DFT results

| crystal | symmetry | method | atomic volume [Å^3/atom] | expt. |
|---|---|---|---|---|
| monoclinic Mo36N19 | Cm, #8 | DFT-r2SCAN | 11.8 | - |
| hexagonal Hf6In3C4 | P-6m2, #187 | DFT-r2SCAN | 16.7 | - |
| orthorhombic vanadium(II) oxide | Pmmn, #59 | DFT-HSE06 | 9.8 | VO (Fm-3m): volume = 8.57 Å³/atom (diffraction) |
| LiSn2O3(OH)3 | Cm | r2SCAN+rVV10 | 10.0 | - |
| tetragonal YReCoSi2 | P4/nmm, #129 | DFT-r2SCAN | 15.8 | - |
| tetragonal BaCoIrAs2 | P4/nmm, #129 | DFT-r2SCAN | 20.6 | - |
| tetragonal BaRuIrB2 | I-4m2, #119 | DFT-r2SCAN | 18.0 | - |
| cubic calcium pyroantimonate | Fd-3m, #227 | r2SCAN+U | 12.6 | volume = 12.27 Å³/atom (diffraction) |
| orthorhombic Sr7Ru2O12 | Pbam, #55 | DFT-r2SCAN | 14.9 | - |
| triclinic Zr2Si2Te3Se4 | P-1, #2 | r2SCAN+rVV10 | 30.6 | - |
| tetragonal Ba2H2Te | I4/mmm, #139 | r2SCAN+rVV10 | 26.4 | - |
| wolframite-type scandium orthoniobate | P2/c, #13 | DFT-HSE06 | 11.6 | - |